Computed values

revPBE gives a sheet of Ga3Te2Se (remark: doubtful) an ionization energy of 5.14 eV.
PBE predicts that a copper(111) slab (Fm$\bar{3}$m) (4.1 Å film) has a surface formation energy of 1.27 J/m2. When Cu (Fm-3m) is measured, the mean surface energy is 1.725 J/m² (crystal-vapour).
PBE predicts that Al2GaInO6 (Cm) has a ΔE$_f$ of -2.27 eV atom⁻¹.
PBE gives a hexagonal zinc telluride(11$\bar{2}$0) slab (P6$_3$mc) (4.4 Å film) an ionization energy of 5.62 eV. Measurements on ZnTe (cubic) find an ionisation energy of 5.76 eV (298 K, photoelectric threshold).
r2SCAN+D4 gives the (100) surface plane of zinc cadmium oxide (Zn$_2$CdO$_3$) (Cmc2$_1$) (10.2 Å film) (remark: doubtful: it includes the strain energy of another functional's geometry) a surface formation energy of 1.18 J/m2.
LDA gives a Ge$_5$Si(010) slab (Imm2) (6.0 Å film, hydrogen-capped) an electron affinity χ of 3.52 eV.
PBE+D3(BJ) predicts that $\mathrm{Se_{As}}$ in Ga$_2$InP$_2$As (Imm2) (1 in 5) has a calculated maximum bandgap in the neighbourhood of the Fermi energy of 0.717 eV and a calculated highest occupied to lowest unoccupied eigenvalue gap of 0.000 eV.
HSEsol predicts that a Ga$_3$As$_2$Sb(100) slab (I$\bar{4}$m2) (10.3 Å film) has a calculated direct band gap of 1.254 eV.
SevenNet-l3i5 (machine-learned potential) predicts that sodium cuprate(III) (C2/m) has a mean atomic volume of 12.1 Å³/atom. Measurements on NaCuO2 (C2/m) find a volume of 11.44 Å³/atom (diffraction).
PBE+D3(BJ) gives a sheet of BiSbS3 (R3m) (1 layer) (remark: doubtful) an electron affinity χ of 5.16 eV.
r2SCAN predicts that indium gallium nitride (InGa$_5$N$_6$) (P1) has a unit cell dimension a of 3.241 Å, a lattice constant b of 5.280 Å and a c-axis length of 8.623 Å.
LDA gives Nb4AlC3 (P63/mmc) a density of states within about 0.4 eV of the Fermi energy of 0.293 states/eV per atom.
LDA gives neutral $\mathrm{P_{In}}$ (next to 3 As and 1 P) in In$_2$PAs (R3m) (28-atom cell, from the pure elements) (remark: doubtful: it includes the strain energy of another functional's geometry) a formation energy of 2.19 eV.
r2SCAN gives lithium aluminum gallium oxide (Li$_4$Al$_3$GaO$_8$) (P1) a density of 3.113 g/cm³, a mean nearest-neighbour distance of 1.819 Å, a unit cell dimension a of 4.913 Å, a lattice constant b of 5.294 Å, a c-axis length of 6.285 Å and a mean Ga–neighbor distance (4 nearest neighbors) of 1.852 Å.
HSE06@PBE gives a 3C-carborundum(110) slab (F$\bar{4}$3m) (10.8 Å film, hydrogen-capped) an ionization energy of 5.67 eV.
r2SCAN+rVV10 predicts that a sheet of TaWSe4 (C2/m) (2 layers) has a vacuum work function of 5.52 eV.
HSE06@PBE gives a sheet of HfSSe (C2/m) (1 layer) an ionization energy of 6.33 eV.
SevenNet-l3i5 (machine-learned potential) gives Si4GeC3 (P-43m) an incompressibility of 106 GPa.
r2SCAN predicts that Ru substituting for Al (site 4 of 4) in Al7InP6As2 (C2) (1 in 14) (remark: doubtful) has a total magnetic moment per cell of 1 μ_B and a largest local spin magnetic moment μ$_{spin}$ of 0.472 μ_B.
rev-vdW-DF2 gives a sheet of NbWS4 (Pm) (2 layers) a cleavage energy of 0.56 J/m2.
PBE predicts that LiIO3 (P63) has a mean atomic volume of 13.9 Å³/atom. Experiment gives it a volume of 13.44 Å³/atom (diffraction).
PBEsol predicts that Li$_3$SbSe$_3$ (R$\bar{3}$) has an electron effective mass of 0.55 m0.
WC gives the (010) surface plane of sodium lithium carbide (Na$_5$LiC$_6$) (Imm2) (12.1 Å film) (remark: doubtful: it includes the strain energy of another functional's geometry) a surface formation energy of 0.45 J/m2.
r2SCAN predicts that Cd3SSeTe (P3m1, No. 156) has a unit cell dimension a of 4.380 Å and a c-axis length of 10.75 Å.
PBE gives ZrBrCl (P4/nmm) (remark: doubtful) a density of states within about 0.4 eV of the Fermi energy of 1.286 states/eV per atom.
r2SCAN gives intermetallic Ir$_2$RuFe$_6$Ni$_3$ (Cmmm) (remark: doubtful: the average over energy may be far from the value at the Fermi level itself, and can even change the other way) a density of states within about 0.4 eV of the Fermi energy of 0.841 states/eV per atom and an electron spin polarization in an energy window around E$_F$ of -47.81 %.
PBEsol predicts that indium gallium zinc oxide (Imma) has a ΔE$_f$ of -1.71 eV atom⁻¹.
PBE0@PBE predicts that HfGe2N4 (R3m) has a calculated band gap E$_g$ of 2.83 eV.
AM05 predicts that barium lanthanum chloride (BaLa$_2$Cl$_8$) (C2/m) has a mean atomic volume of 27.1 Å³/atom.
r2SCAN gives the (001) surface plane of titanium molybdenum silicide (Ti$_2$MoSi$_6$) (C222) (19.4 Å film) a mean nearest-neighbour distance of 2.541 Å, a slab thickness between the outermost nuclei of 17.40 Å and a separation of the closest pair of atoms of 2.523 Å.
PBEsol gives $\mathrm{Os_{Ru}}$ in lithium ruthenium nitride (LiRuN) (P6$_3$mc) (under +1.6% of biaxial strain in the (0001) plane (on the ordered crystal's own axes), 1 in 8) a ΔE$_{sub}$ of 0.69 eV.
vdW-DF predicts that a sheet of hafnium zirconium sulfide (HfZrS$_4$) (P2$_1$/m) (1 layer) (remark: doubtful: it includes the strain energy of another functional's geometry) has a ΔE$_f$ of -1.75 eV atom⁻¹.